DFT results

| Crystal | Symmetry | System | Functional | Remark | Result | measured |
|---|---|---|---|---|---|---|
| HfZr2GeO8 | Cmmm | - | MS1 | - | ΔE_f -3.07 eV atom⁻¹ | - |
| La4SiSbS2 | Imma | - | DFT (r2SCAN) | - | V/N 29.2 Å³ per atom | - |
| WPtNi2Al4 | R3m | uniaxial strain ε = +2.25% along [11-20] | hybrid DFT (HSE06) | - | DOS near E_F (about ±0.2 eV) 0.396 states/eV per atom; ΔE vs. the undeformed cell 2.072 meV/atom; uniaxial stress σ (positive in tension) 2.897 GPa | - |
| Pu2Pt2Ge | P4/mbm | - | DFT (PBEsol) | not the ground state; without LO-TO splitting | highest Γ-point phonon frequency 159 1/cm | - |
| B1 zinc sulfide | - | (001) biaxial strain, ε = -2.4% | DFT (LDA) | - | DOS near E_F (about ±0.2 eV) 0.188 states/eV per atom; Fermi-surface average of v_F 4.323 10⁵ m/s; ΔE vs. the undeformed cell 10.96 meV/atom; average in-plane stress (tensile positive) -5.074 GPa | - |
| LaGaO3 | Imma | - | MACE-MPA-0 (machine-learned potential) | - | incompressibility 169 GPa | LaGaO3 (Pnma): bulk modulus 172 GPa (isothermal equation of state from diffraction to 2.2 GPa) |
| ScFeSb | P6_3mc | AFM stacking of FM (11-20) layers | SOGGA | - | V/N 17.6 Å³ per atom | - |
| AgCu8 | P-31m | uniaxial strain ε = +1% along [1-100] | DFT (PBEsol) | - | computed band gap 0.00 eV | - |
| Y4CoCuS2 | Amm2 | - | SevenNet-0 (machine-learned potential) | - | G_H 25.49 GPa; VRH-averaged elastic modulus E 69.10 GPa; Hill-averaged Poisson ratio 0.355; longitudinal acoustic velocity (polycrystalline average) 4.622 km/s; transverse acoustic velocity v_T in polycrystalline form 2.190 km/s; Debye temperature from elastic constants 265.1 K | - |
| PtSi2 | C2/m | - | DFT (r2SCAN) | - | ΔE_f -0.33 eV atom⁻¹ | - |
| FeTe5 | Cmmm | - | DFT (r2SCAN) | doubtful | V/N 31.2 Å³ per atom | - |
| LiHg2InSe2S2 | P-4 | +2% (001) biaxial strain, out-of-plane dimension fixed | hybrid DFT (HSE06) | - | computed smallest direct gap 1.458 eV | - |
| Hf2ZrSn2Se10 | P-3m1 | (0001) biaxial strain, ε = -2% | HSE06+D3 | - | unit-cell parameter a 3.699 Å; unit cell dimension c 32.04 Å; mass density 6.453 g/cm^3; average nearest-neighbor distance ⟨d_NN⟩ 2.662 Å; minimum first-shell coordination distance d_min of Hf 2.652 Å; maximum first-shell Hf–neighbour separation r_max 2.652 Å | - |
| ordered Cd0.6Mg0.4Te | R3m | - | DFT (r2SCAN) | - | mass density 4.908 g/cm^3; average nearest-neighbor distance ⟨d_NN⟩ 2.817 Å; unit-cell parameter a 4.612 Å; unit cell dimension c 56.40 Å; ⟨d_NN⟩ (Mg site, 4-fold coordination) 2.805 Å | - |
| RuSn2 | P4/mmm | - | DFT (PBEsol) | - | elastic stiffness c13 57.25 GPa; elastic stiffness c33 247.6 GPa; elastic stiffness c44 34.90 GPa; Hill-averaged Poisson ratio 0.304; longitudinal acoustic velocity (polycrystalline average) 4.394 km/s; transverse acoustic velocity v_T in polycrystalline form 2.330 km/s | - |
| Tl2GeTe | I-42d | - | r2SCAN+D3(BJ) | - | V/N 34.6 Å³ per atom | - |
| Sc2AgLi | Cmcm | - | WC | doubtful: it includes the strain energy of another functional's geometry | ΔE_f -0.07 eV atom⁻¹ | - |
| ScICl | P1 | P1 ordered phase | MACE-MPA-0 (machine-learned potential) | doubtful: it includes the strain energy of another functional's geometry | ΔE_f -1.64 eV atom⁻¹ | - |
| Nb5Te4 | I4/m | -0.5% biaxial strain in the (001) plane | DFT (r2SCAN) | - | unit-cell parameter a 10.32 Å; unit cell dimension c 3.723 Å; mass density 8.165 g/cm^3; average nearest-neighbor distance ⟨d_NN⟩ 2.802 Å; minimum first-shell coordination distance d_min of Nb 2.784 Å; maximum first-shell Nb–neighbour separation r_max 3.008 Å | unstrained Nb5Te4 (Ti5Te4 type, I4/m): a = 10.231, c = 3.719 Å |
| CrAu5 | C2/m | uniaxial strain ε = +2% along [001] | DFT (r2SCAN) | - | DOS near E_F (about ±0.4 eV) 0.341 states/eV per atom; maximum atom-resolved spin moment 3.903 μ_B | - |
| B1 neptunium antimonide | - | - | optB88-vdW | - | V/N 30.5 Å³ per atom | volume 30.58 Å³/atom (diffraction) |
| ordered CuCNSe0.5S0.5 | P3m1 | - | MS2 | - | computed smallest direct gap 1.916 eV | - |
| Ti3SiB | Cmcm | - | optB88-vdW | doubtful: it includes the strain energy of another functional's geometry | ΔE_f -0.58 eV atom⁻¹ | - |
| Cd4Se2STe | I-42m | - | DFT (r2SCAN) | - | V/N 29.5 Å³ per atom | - |